Computed values

We ran HSE06 on YNbSi(100) (P4/nmm, #129) (5.9 Å thick) and found that its calculated band gap is 0.0 eV.
When a (110)-cut slab of AuZn₂Ga (~7 Å thick, outermost Au replaced by Hf) is calculated with LDA, the work function is 4.0 eV.
When KHI₂ (I4/mcm, #140) is calculated with r2SCAN, the hole effective mass mh* harmonically averaged over directions is 0.789 m_e, the G_VRH is 6.04 GPa, the Hill Young's modulus EH is 15.34 GPa, the elastic constant C11 is 23.22 GPa, the elastic constant C12 is 11.78 GPa and the elastic constant C13 is 5.55 GPa.
When the neutral Al vacancy (6-fold site) in SrLa₂Ag₂Al₇ (C2/m, #12) (36-atom supercell, referenced to the pure elements) is calculated with r2SCAN+SOC, the formation enthalpy is 2.1 eV.
We ran SCAN on a 2D sheet of Pt₃S₂Se₄ and found that its ionization energy is 6.0 eV.
We ran PBEsol on the (010) surface of CsVO3 (Pbcm) (6.1 Å film) and found that its ionization energy is 6.0 eV.
When the (001) surface of TaNiB (Cmcm) (7.6 Å film) is calculated with WC (remark: doubtful: it includes the strain energy of another functional's geometry), the E_surf is 3.4 J m⁻².
When Cs₂RbFeF₆ (Fm3̄m, #225) is calculated with HSE06, the unit-cell edge length a is 9.303 Å, the crystallographic density Dx is 4.298 g cm⁻³, the mean nearest-neighbour distance is 2.295 Å and the shortest interatomic distance is 1.946 Å.
When AlB2-type scandium diboride(101̄1) (P6/mmm, #191) (8.5 Å thick) is calculated with HSE06, the D(E) averaged from about 0.2 eV below to about 0.2 eV above EF is 0.206 states/eV per atom.
When Ag on the Cd site in Cu₂CdGeS₂Te₂ (C2, #5) (substitution level 1/4) is calculated with r2SCAN, the unit-cell edge length a is 12.48 Å, the lattice constant b is 5.809 Å, the cell parameter along the c axis is 5.837 Å, the average distance from the impurity site to the 4 nearest atoms is 2.651 Å and the relative variation of the volume per atom is -0.689 %.
We ran optB86b-vdW on a neutral O interstitial in Ge4SSeTe2 (R3m) (32-atom cell, from the pure elements) (remark: doubtful: it includes the strain energy of another functional's geometry) and found that its formation enthalpy is -0.7 eV.
When neutral antisite Sn on the S sublattice in Pb₃SnSSe₃ (Amm2, #38) (32-atom supercell, referenced to the pure elements) is calculated with PET-MAD-S 1.6 (machine-learned potential), the formation enthalpy is 2.3 eV.
We ran r2SCAN on Mg on the In site in Ti₂In (Cmcm, #63) (substitution level 1/12) and found that its energy of substitution is 1.1 eV.
When neutral antisite P on the Ru sublattice in skutterudite PrRu₄P₁₂ (34-atom supercell, referenced to the pure elements) is calculated with PBEsol, the formation enthalpy is 2.9 eV.
When HoPtSi (Pnma, #62) is calculated with PBEsol, the formation energy from the elements is -1.2 eV atom⁻¹.
When Zn₃Al(110) (P4/mmm, #123) (11.8 Å thick) is calculated with LDA, the work function is 4.7 eV.
We ran HSE06 on a (110) film of Y3Au2Zn (about 13 Å thick, with Cu for the outermost Au) and found that its work function is 3.3 eV.
We ran HSE06 on MgIrP (Pnma) and found that its calculated band gap is 0.0 eV.
We ran PET-OMAD-S (machine-learned potential) on a (112̄0) slab of palladium sulfide (PdS) (P6₃/mmc, #194) (7.2 Å thick) and found that its E_surf is 0.6 J m⁻².
When CrPS4 (C2/m) is calculated with LDA, the volume per atom is 19 A^3/atom. In experiments on CrPS4 (C2), the volume is 20.16 Å³/atom (diffraction).
We ran mBEEF on TaFeSi (Pnma) and found that its D(E) averaged from about 0.4 eV below to about 0.4 eV above EF is 0.646 states/eV per atom.
When BaSr₅O₆(010) (C2/m, #12) (5.5 Å thick) is calculated with SevenNet-l3i5 (machine-learned potential), the E_surf is 1.3 J m⁻².
We ran LDA on a (100) slab of nickel selenide (NiSe) (P4₂/mnm, #136) (9.6 Å thick) and found that its work function is 5.5 eV.
We ran PBEsol on Cd on the Pd site in Pd₄Ag₃Cu (C2/m, #12) (substitution level 1/16) and found that its D(E) averaged from about 0.4 eV below to about 0.4 eV above EF is 0.561 states/eV per atom.